First-principles data

| Compound | Symmetry | Case | expt. | Theory | Result |
|---|---|---|---|---|---|
| cubic Co2MnSn | Fm-3m | - | formation enthalpy -62.5 kJ/mol (give or take 0.029, at 298 K, by direct synthesis calorimetry) | r2SCAN+rVV10 | ΔEf -0.17 eV atom⁻¹ |
| cubic boron arsenide | - | - | bulk modulus 148 GPa (zinc blende) | rev-vdW-DF2 | bulk elastic modulus 133 GPa |
| NaSmP2S6 | P21/c | - | volume 21.80 Å³/atom (diffraction) | vdW-DF-cx | V/N 21.5 Å^3/atom |
| L21 Co2TiSn | - | - | saturation moment per atom 0.5275 μB | vdW-DF2 | magnetic moment 0.50 μB/atom |
| hexagonal palladium silicide | - | - | formation enthalpy -240 kJ/mol (298 K) | B3LYP | ΔEf -0.65 eV atom⁻¹ |
| pyrochlore Y2Ti2O7 | Fd-3m | - | - | RPBE | top Γ-point phonon frequency ν_max with the long-range dipole-dipole (LO-TO) correction 732 cm-1 |
| D022 TaAl3 | I4/mmm | on the r2SCAN structure | cohesive energy 4.79 eV per atom (DO22, derived from heat of formation) | RPA | atomization energy per atom 4.79 eV atom⁻¹ |
| orthorhombic titanium(III) oxychloride (TiOCl) | Pmmn | - | - | vdW-DF3-opt2 | elastic stiffness c33 32.4 GPa; elastic stiffness c44 17.2 GPa; elastic stiffness c66 45.1 GPa |
| kalininite (zinc thiochromite) | - | - | bulk modulus 96 GPa (300 K, synchrotron powder XRD in a diamond anvil cell with helium) | vdW-DF3-opt2 | bulk elastic modulus 92 GPa |
| V6O13 | C2/m | - | volume 11.49 Å³/atom (diffraction) | HSE06+D3 | V/N 11.2 Å^3/atom |
| monoclinic NaAsS2 | P21/c | - | volume 23.13 Å³/atom (diffraction) | r2SCAN+D3 | V/N 22.5 Å^3/atom |
| cubic calcium fluoride (CaF2) | Fm-3m | - | formation enthalpy -1219.6 kJ/mol (fluorite, 298 K) | B3LYP | ΔEf -4.27 eV atom⁻¹ |
| M-type hexaferrite PbFe12O19 | - | - | - | B3LYP | m_spin(Fe) 3.94 Bohr magnetons; m_spin(O) 0.42 Bohr magnetons |
| pyrochlore KOs2O6 | - | - | volume 14.25 Å³/atom (diffraction) | SCAN | V/N 14.1 Å^3/atom |
| brucite magnesium hydroxide | - | - | volume 8.15 Å³/atom (diffraction) | HSE06 | V/N 8.2 Å^3/atom |
| monoclinic BaSnS2 | P21/c | - | a = 6.092, b = 12.162, c = 6.246 Å (monoclinic, P21/c setting, powder XRD, on the paper's own axes) | r2SCAN | a-axis lattice constant 6.141 Å; unit cell dimension b 12.322 Å; unit-cell parameter c 6.311 Å; angle between the a and c axes 96.35 degrees |
| kotoite-type magnesium orthoborate | - | - | - | r2SCAN | calculated electronic band gap 6.19 eV |
| hexagonal YbAgGe | P-62m | - | - | PBE+D3 | magnetic moment 0.00 μB/atom |
| Rb2In2(Te4O10)(TeO3)2 | P-1 | - | volume 17.27 Å³/atom (298 K, diffraction) | AM05 | V/N 17.9 Å^3/atom |
| defect stannite HgIn2Te4 | - | geometry optimized at the r²SCAN+rVV10 level | band gap 0.9 eV (defect stannite, single crystal, 300 K, direct, E perpendicular to c, electroreflectance) | HSE06 | calculated minimum direct energy gap 1.20 eV |
| Heusler Ni2HfAl | Fm-3m | - | - | r2SCAN-L | magnetic moment 0.00 μB/atom |
| monoclinic Tl2Hg3S4 | C2/c | - | - | HSE06+D3 | a-axis lattice constant 11.376 Å; unit cell dimension b 6.695 Å; unit-cell parameter c 12.816 Å; angle between the a and c axes 114.75 degrees |
| Tl2BiP2S7 | C2/c | - | volume 25.30 Å³/atom (175 K, diffraction) | AM05 | V/N 27.1 Å^3/atom |
| manganosite (manganese(II) oxide) | - | - | zone-centre LO phonon 552 cm⁻¹ (infrared reflectivity oscillator fit) | PBEsol | top Γ-point phonon frequency ν_max with the long-range dipole-dipole (LO-TO) correction 428 cm-1; LO phonon frequency at Γ 428 cm-1 |
| α-quartz-type gallium arsenate | - | - | formation enthalpy -240.6 kcal/mol (298 K) | revPBE | ΔEf -1.35 eV atom⁻¹ |
| NaCrSi2O6 | C2/c | - | bulk modulus 127.5 GPa (single crystal, single-crystal X-ray P-V data to 9.28 GPa) | PET-OMat, Reuss's bound at 300 K, on a structure that the potential relaxed and DFT didn't | bulk elastic modulus 112 GPa |
| CsCl-type thallium bromide | Pm-3m | - | volume 31.52 Å³/atom (diffraction) | r2SCAN | V/N 31.9 Å^3/atom |
| triclinic K2Au2SnS4 | P-1 | - | - | optB88-vdW | a-axis lattice constant 7.261 Å; unit cell dimension b 8.204 Å; unit-cell parameter c 9.204 Å; α 72.15 degrees; angle between the a and c axes 82.91 degrees; unit cell angle ∠(a, b) 69.12 degrees |
| tetragonal KAg2PS4 | I-42m | - | band gap 2.92 eV (powder, optical absorption edge) | r2SCAN | calculated electronic band gap 1.61 eV |
| cubic strontium titanate | Pm-3m | - | bulk modulus 174 GPa (cubic perovskite, adiabatic) | optB88-vdW | bulk elastic modulus 179 GPa |
| monoclinic Ga2S3 | Cc | - | a = 11.127, b = 6.412, c = 7.038 Å (monoclinic alpha'-Ga2S3, 300 K, powder XRD, on the paper's own axes) | OFR2 | a-axis lattice constant 11.144 Å; unit cell dimension b 6.398 Å; unit-cell parameter c 7.016 Å; angle between the a and c axes 121.08 degrees |
| cubic cobalt triphosphide (CoP3) | Im-3 | - | volume 14.33 Å³/atom (diffraction) | LDA | V/N 13.7 Å^3/atom |